Computed values

Within DFT (PBE), monoclinic Al1 Ga1 In3 Sb5 [Cm] (-1.5% equibiaxial strain in (100)) is found to have a volume of 33.1 Å³/atom.
orthorhombic Au3 In1 Ni3 Sn1 [Pmm2] was studied in DFT (PBEsol), where its volume equals 16.6 Å³/atom.
As measured, Mn1 Rb2 Te2 (Ibam) has a volume of 39.08 Å³/atom (diffraction). Within DFT (PBEsol), orthorhombic Mn1 Rb2 Te2 [Ibam] is found to have a volume of 37.6 Å³/atom.
rhombohedral Ga1 O3 Y1 [R32] (R32-type order, 71% pairs of dissimilar atoms) was studied in DFT (r2SCAN), where its volume equals 12.0 Å³/atom.
trigonal ordered AlP₀.₅As₀.₅ [P3m1] was studied in DFT (PBE), where its volume equals 22.2 Å³/atom.
Within EAM (force field), trigonal Co2 Ni1 Pt3 [P3̄m1] is found to have a volume of 12.4 Å³/atom.
orthorhombic Ge2 O8 Si1 W1 [Imm2] (pressurized to 4 GPa) was studied in DFT (LDA), where its volume equals 9.3 Å³/atom.
When InSb (F-43m) is measured, the volume is 33.98 Å³/atom (diffraction). Within DFT (PBE), zinc blende indium antimonide is found to have a volume of 36.5 Å³/atom.